## Sn3Pb2BaO9 (space group No. 123)
PBE0@PBE results
calculated direct band gap: 3.827 eV

## MoWCo4 (space group F-43m)
MACE-MPA-0 (machine-learned potential) results
compression modulus: 226 GPa

## AlFe2Mo (space group No. 139), +2.25% biaxial strain in the (001) plane, other dimensions held
PBEsol results
nearest-neighbor distance averaged over all atoms: 2.549 Å
shortest center-to-vertex distance in the Fe coordination polyhedron: 2.549 Å
longest Fe–neighbour distance in the first coordination sphere: 2.550 Å

## HfGe2TiO8 (space group No. 12), +2% biaxial strain in the (010) plane, other dimensions held
HSE06 results
calculated direct band gap: 3.003 eV

## WSnO5 (space group No. 6), +0.75% biaxial strain in the (010) plane
PET-OMat-S (machine-learned potential) results
volume per atom: 14.4 Å³ per atom

## CuAu-ordered Ga2AsP
PET-OMat-S+D3(BJ) (machine-learned potential) results
volume per atom: 21.5 Å³ per atom

## Mn2Rh2SbPb3 (space group No. 6)
RPBE results
net spin moment: 0.00 Bohr magnetons per atom

## ScLiAs2O7 (space group No. 5), +2.4% uniaxial strain along [100]
PBE results
conduction-band effective mass: 0.57 m0

## Pb2TiSnO6 (space group Pmm2)
PBE results
conduction-band effective mass: 0.60 m0

## BiSbSeTe2 (space group No. 160), +1.5% biaxial strain in the (0001) plane
HSE06 results
remark: doubtful: the gap is so narrow that the bands may be crossed or inverted
calculated bandgap: 0.08 eV

## Ta2ScLuO8 (space group No. 8)
PBE results
conduction-band effective mass: 1.02 m0

## GaMnHgF6 (space group No. 150)
PBE+U results
cell parameter a: 9.519 Å
c-axis lattice parameter: 5.115 Å

## TlCsF3 (space group No. 225)
GLLB-SC results
conduction-band effective mass: 0.77 m0

## InAlNSb (space group P3m1)
PET-MAD-S 1.6 (machine-learned potential) results
compression modulus: 71 GPa

## B2 FeCo
PBE results
heat of formation: -0.07 eV per atom

## AlInSc2O6 (space group No. 146)
r2SCAN results
cell parameter a: 5.257 Å
c-axis lattice parameter: 13.87 Å
mass density: 4.918 g/cm³
nearest-neighbor distance averaged over all atoms: 1.982 Å

## W4TaC5 (space group No. 187)
MACE-MPA-0 (machine-learned potential) results
remark: without LO-TO splitting
highest optical phonon frequency at Γ: 636 1/cm

## BN (space group No. 187), +3% uniaxial strain along [11-20]
GFN1-xTB (tight binding) results
remark: without LO-TO splitting
highest optical phonon frequency at Γ: 1219 1/cm
experiment: unstrained BN (hexagonal layered (h-BN), P63/mmc): highest zone-centre phonon 1365 cm⁻¹ (powder, Raman spectroscopy)

## ZnFe5O8 (space group No. 216), +2.4% uniaxial strain along [110], other dimensions held
PBE results
remark: doubtful
mean density of states in a window of roughly ±0.4 eV centred on EF: 0.495 states/eV per atom
spin polarization near EF: -45.37 %

## ZrHf3O8 (space group No. 38), +1.6% biaxial strain in the (100) plane
PBEsol results
E_strained − E_unstrained: 4.749 meV/atom
mean in-plane stress σ∥ (positive = tensile): 4.447 GPa

## LaB2O4Cl (space group P-1), at 8 GPa
LDA results
calculated bandgap: 5.03 eV

## MnHfSr2O6 (space group No. 123)
PBEsol results
remark: not the ground state
volume per atom: 12.4 Å³ per atom

## CuCo (space group No. 12), +1.12% shear strain between [001] and [010]
PBE results
net spin moment: 0.79 Bohr magnetons per atom

## InGaN2 (space group P3m1), -1.5% biaxial strain in the (11-20) plane
PBE0 results
calculated bandgap: 1.90 eV
experiment: In0.5Ga0.5N (alloy, wurtzite, P63mc): band gap 1.75 eV (film, 295 K, optical absorption)